* TaW2MoP4 (Pmm2), +2% uniaxial strain along [100]: SevenNet-0 (machine-learned potential) E_strain 2.165 meV per atom, σ_uniaxial (tensile > 0) 2.306 GPa
* α-quartz silicon(IV) oxide (P3221, No. 154), ε_biax = +1.2% in the (10-10) plane: DFT (PBE) mean atomic volume 13.7 Å^3/atom; vs experiment: unstrained SiO2 (P3221): volume 12.54 Å³/atom (diffraction)
* barium lead tin oxide BaPbSn2O6 (P4/mmm, No. 123), ordered, space group P4/mmm, 67% unlike pairs: DFT (PBE) crystallographic density Dx 7.835 g/cm3, mean distance to the closest neighbouring atom 2.250 angstrom
* Cu2PbSnS5 (P3m1), at 1 GPa: DFT-LDA mean atomic volume 17.8 Å^3/atom
* yttrium scandium indium nitride YScIn2N4 (Cm, No. 8): LAK mean atomic volume 13.2 Å^3/atom
* iron nickel boride FeNiB2 (Pmc21, No. 26): DFT (PBE) (remark: doubtful) density of states within about 0.2 eV of the Fermi energy 0.214 states/eV per atom
* W4GeSi7 (Amm2, No. 38), at 4 GPa: DFT (r2SCAN) longest Si–neighbour distance in the first coordination sphere 2.649 angstrom, relative volume change -1.680 %
* calcium manganese silicide Ca3Mn4Si4 (I-43m, No. 217): DFT (PBE) mean atomic volume 18.1 Å^3/atom
* scandium nickel phosphide ScNiP (F-43m, No. 216): DFT (PBEsol) mean atomic volume 14.7 Å^3/atom
* cadmium dichloride (R-3m, No. 166), -2% axial strain in the [11-20] direction: PBE+D3(BJ) min. optical phonon freq. at Γ (imag. as negative) 125.7 1/cm, relative permittivity εr (electronic contribution, averaged over directions) 3.476, static refractive index n(0) averaged over directions 1.864; vs experiment: unstrained CdCl2 (R-3m): refractive index 1.714 (at 589 nm, least principal value)
* strontium lutetium niobium oxide Sr2LuNbO6 (P4/mmm, No. 123): SevenNet-l3i5 (machine-learned potential) (remark: without LO-TO splitting) highest optical phonon frequency at Γ 783 1/cm
* Hf-Ag-Ga compound HfAgGa2 (P4/mmm, No. 123), +3% biaxial (001) strain at constant perpendicular cell length: DFT (r2SCAN) mean distance to the closest neighbouring atom 2.910 angstrom, shortest Hf nearest-neighbour distance 2.910 angstrom, longest Hf–neighbour distance in the first coordination sphere 3.041 angstrom
* Mn2STe (R-3m, No. 166), +2.4% axial strain in the [0001] direction: DFT (PBE) Fermi velocity averaged over the Fermi surface 2.116 10⁵ m/s, largest single-site spin moment (m_max) 3.670 Bohr magnetons
* Ta-Mo compound Ta2Mo (P-3m1, No. 164), fixed W2Mo cell: DFT (PBEsol) density of states within about 0.2 eV of the Fermi energy 0.847 states/eV per atom, Fermi velocity averaged over the Fermi surface 4.915 10⁵ m/s
* sodium platinum oxide Na4PtO4 (I4/m, No. 87): LAK density of states within about 0.2 eV of the Fermi energy 1.010 states/eV per atom
* Li2HfWO6 (R3): SevenNet-0 (machine-learned potential) shear modulus (VRH average) 74.26 GPa, Hill-averaged Young's modulus 184.7 GPa, elastic stiffness constant C11 207.1 GPa, elastic stiffness constant C12 53.15 GPa, elastic stiffness constant C13 86.44 GPa, elastic stiffness constant C33 220.3 GPa
* ReO3-type aluminum trifluoride: BLYP mean atomic volume 12.5 Å^3/atom; vs experiment: AlF3 (R-3c): volume 10.92 Å³/atom (diffraction)
* Fe2PtPd (Pmmm): DFT-LDA mean atomic volume 12.9 Å^3/atom
* Pt-In compound PtIn4 (Im-3m, No. 229): DFT-LDA shear modulus (VRH average) 29.77 GPa, Hill-averaged Young's modulus 79.22 GPa, elastic stiffness constant C11 110.2 GPa, elastic stiffness constant C12 61.80 GPa, elastic stiffness constant C44 34.19 GPa, VRH Poisson's ratio 0.331
* hexagonal cadmium(II) telluride (P63mc, No. 186): bond-order (force field) mean atomic volume 34.1 Å^3/atom; vs experiment: CdTe (F-43m): volume 34.01 Å³/atom (diffraction)
* potassium strontium manganese oxide KSrMnO3 (Cmce, No. 64): PBE+U heat of formation -2.25 eV atom⁻¹
* titanium molybdenum nitride TiMoN2 (P-3m1, No. 164), ε_biax = +1.5% in the (0001) plane: DFT (r2SCAN) Fermi velocity averaged over the Fermi surface 3.371 10⁵ m/s, E_strain 8.033 meV per atom, mean in-plane normal stress in the tension-positive convention 8.907 GPa
* Hf2Ru2AsP (P-6, No. 174): DFT-LDA mean atomic volume 15.0 Å^3/atom
* hafnium chromium nitride Hf2Cr3N5 (I4/mmm, No. 139): rSCAN (remark: not the ground state) magnetization M 0.85 μB/atom
* Zn6SSe3Te2 (P3m1, No. 156): optB88-vdW min. optical phonon freq. at Γ (imag. as negative) 26.26 1/cm
* La-Al compound La3Al (Pm-3m, No. 221), fixed La3Sn cell: PBE+D3(BJ) B0 36 GPa
* AlCNi3 (Pm-3m): DFT-LDA density of states within about 0.2 eV of the Fermi energy 0.389 states/eV per atom
* SnSiGeO6 (P1, No. 1), ε_biax = +2.4% in the (010) plane: DFT (PBEsol) mean atomic volume 14.7 Å^3/atom
* In4Te2SeS (P3m1, No. 156): r2SCAN+D3(BJ) theoretical Eg 0.29 eV
* SnSi2O6 (C2, No. 5), +3% axial strain in the [100] direction: DFT (PBEsol) min. optical phonon freq. at Γ (imag. as negative) 103.3 1/cm
* TaSbO5 (I4mm), at 3 GPa: DFT (PBE) mean atomic volume 18.3 Å^3/atom
* LaSbRu2O6 (R3, No. 146): BLYP (remark: doubtful: it includes the strain energy of another functional's geometry) heat of formation -1.54 eV atom⁻¹